Simulation summary

According to LDA, Ba2SrAs2 (P-3m1) has a calculated smallest direct gap of 0.428 eV.
As measured, La2Te3 (I-43d) has a band gap of 1.4 eV. According to DD-r2SCANH+SOC, La2Te3 (R-3c) has a calculated smallest direct gap of 2.584 eV.
At the HSE06 level, Cu2CdGeSe3Te (Cm) ([010] axis strained uniaxially by +1%) shows a calculated smallest direct gap of 0.815 eV, an energy relative to the unstrained cell of 0.517 meV/atom and a uniaxial stress, positive in tension of 0.677 GPa.
At the HSE06 level, BaInSiH (P3m1) (at the lattice parameters of BaInGeH) shows a calculated smallest direct gap of 1.266 eV.
At the HSE06 level, CaTlO6Br (P312) (at the lattice parameters of CaTlO6I) shows a calculated smallest direct gap of 2.286 eV.
At the HSE12s level, YScAl2N4 (C2/m) (+2.4% biaxial strain in the (010) plane, other dimensions held) shows a calculated smallest direct gap of 2.755 eV.
When BaSe3 (P-421m) is measured, the smallest direct gap is 1.7 eV (powder, optical absorption edge). According to HSE06, barium triselenide (Cmcm) has a calculated smallest direct gap of 1.087 eV.
According to HSE06, ordered Mg0.75Hg0.25S0.5Se0.5 (R3m) (at the lattice parameters of Cd3HgS2Se2) has a calculated smallest direct gap of 1.916 eV.
At the GLLB-SC level, CdI2-type silicon disulfide (-1.5% (0001) biaxial strain) shows a calculated smallest direct gap of 3.172 eV.
At the GW (G0W0@HSE06) level, Ge2Si (P3m1) (-1.5% biaxial strain in the (0001) plane) shows a calculated smallest direct gap of 1.936 eV.
According to mBJ, CaYAgSe3 (Cmcm) has a calculated smallest direct gap of 2.006 eV.
According to r2SCAN, ordered Cd0.6Hg0.4Se (I-4m2) has a calculated smallest direct gap of 0.269 eV.
At the PBEsol level, SrYAgS2Se (Cmcm) shows a calculated smallest direct gap of 1.580 eV.
According to HSE06, MgBeZn2S4 (P3m1) has a calculated smallest direct gap of 3.928 eV.
At the LDA level, HfPt2S3Se3 (Cm) shows a calculated smallest direct gap of 0.826 eV.
According to DD-RSH-CAM, InAl3N4 (Pm) (-1% biaxial strain in the (010) plane) has a calculated smallest direct gap of 4.046 eV.
At the MVS level, Sn3SeTe2 (Immm) (on the lattice of Pb3SeTe2) shows a calculated smallest direct gap of 0.275 eV.
Experimentally, unstrained AgGaSe2 (chalcopyrite, I-42d) has a band gap of 1.8 eV (298 K, direct). According to r2SCAN, chalcopyrite AgGaSe2 (I-42d) (+2.4% uniaxial strain along [110], other dimensions held) has a calculated smallest direct gap of 0.793 eV.
According to SCAN0, NaCaCoH6 (F-43m) has a calculated smallest direct gap of 6.046 eV.
At the HSE06 level, ZnAl2O4 (Cmcm) shows a calculated smallest direct gap of 5.750 eV.
At the HSE12s level, ScAg2GaS4 (I-4) shows a calculated smallest direct gap of 3.244 eV, a hole mass (harmonic mean over directions) of 2.217 m_e, a shear modulus (Hill average) of 15.79 GPa, a Young's modulus (Hill average) of 43.54 GPa, an elastic constant C11 of 72.15 GPa and an elastic constant C12 of 51.66 GPa.
According to evGW0@r2SCAN, Li2TlAsI6 (R-3) (+1% uniaxial strain along [0001]) has a calculated smallest direct gap of 3.333 eV.
At the M06-2X level, Ba2Cu2STeSe (Cm) (-1% biaxial strain in the (001) plane) shows a calculated smallest direct gap of 4.119 eV.
At the DD-r2SCANH level, LiLa2TaO6 (P21/c) shows a calculated smallest direct gap of 6.532 eV.